First-principles data

Compound	Symmetry	Case	Functional	Remark	Result	measured
Mg$_{2}$Hg$_{2}$Zn$_{3}$S$_{7}$ (magnesium mercury zinc sulfide)	Cm, No. 8	-	MACE-MPA-0 (machine-learned potential)	-	lowest optical phonon frequency at Γ (imaginary shown as negative) 25.43 cm⁻¹	-
NaGaTe₂	P4̄m2, no. 115	-0.5% biaxial strain in the (001) plane	PBEsol	-	calculated min. direct gap 0.433 eV	-
CN$_{5}$Ti$_{3}$V$_{3}$	P3m1, No. 156	-	r²SCAN	-	enthalpy of formation -1.45 eV per atom	-
CoPdFe6Pt2Ni6	Cm	-	PET-OMat-S (machine-learned potential)	without LO-TO splitting	highest-frequency Γ mode without LO–TO splitting 295 cm⁻¹	-
K3TeO3F3	R3	+1.5% biaxial strain in the (0001) plane	PBEsol	-	volume per atom 17.4 Å³/atom	-
CuAlF4	P-43m	at 2 GPa	LDA	-	calculated min. direct gap 0.600 eV	-
Mo$_{2}$Al$_{3}$ intermetallic	I4/mmm, No. 139	at 3 GPa	PET-OMAD-S (machine-learned potential)	-	volume per atom 14.9 Å³/atom	-
C$_{10}$H$_{16}$N$_{2}$O$_{2}$	P-1, No. 2	at 0.5 GPa	r2SCAN+D3(BJ)	-	volume per atom 7.7 Å³/atom	C10H16N2O2 (P-1) at ambient pressure: volume = 8.25 Å³/atom (150 K, diffraction)